[BLYP] trigonal potassium mercury thallium chloride KHgTlCl6 in P312, trigonal: average electron effective mass = 0.70 m_0
[DFT (PBEsol)] Cr3Si-type PtV3, -1% strain applied along the [111] axis: mean atomic volume = 13.5 Å^3/atom [observed: unstrained PtV3 (Pm-3n): volume 13.95 Å³/atom (diffraction)]
[r2SCAN meta-GGA] trigonal titanium oxide Ti6O in P-31c, trigonal, (0001) plane strained biaxially by +1%: mean atomic volume = 15.5 Å^3/atom [observed: unstrained Ti6O (P-31c): volume 15.49 Å³/atom (diffraction)]
[MACE-MPA-0 (machine-learned potential)] hexagonal U3Ru2NiAl3 intermetallic in P-62m, hexagonal: mean atomic volume = 18.1 Å^3/atom
[rSCAN] HfTeF2 in Pmmn: mean atomic volume = 15.2 Å^3/atom
[PET-MAD-S 1.6 (machine-learned potential)] monoclinic copper indium fluoride Cu5InF8 in C2/m, monoclinic (remark: doubtful: it relaxed to a cell whose proportions differ from the given one's by over 8%): heat of formation = -1.53 eV per atom
[DFT (PBEsol)] tetragonal Cd2Sn6TeSe7 in I4/mmm, tetragonal: mean atomic volume = 25.9 Å^3/atom
[r2SCAN meta-GGA] orthorhombic NbTa2ZrHfC5 in Imm2, orthorhombic, (001) plane strained biaxially by +1.5%: largest Ta–ligand distance in the first coordination shell = 2.306 Å, (001) out-of-plane strain = -0.795 %
[BEEF-vdW] Re3P in I-4: DOS within ~0.4 eV of E_F = 0.672 states/eV per atom
[DFT (PBEsol)] orthorhombic ordered Sn0.25Ge0.625Si0.125 in Pmm2, orthorhombic: mean atomic volume = 25.3 Å^3/atom
[r2SCAN meta-GGA] triclinic C4H12I4N2 in P-1, triclinic: mean atomic volume = 15.1 Å^3/atom [observed: volume 14.74 Å³/atom (295 K, diffraction)]
[DFT (PBEsol)] monoclinic Ag5Au2 intermetallic in C2/m, monoclinic, (100) plane strained biaxially by -1%: mean atomic volume = 16.6 Å^3/atom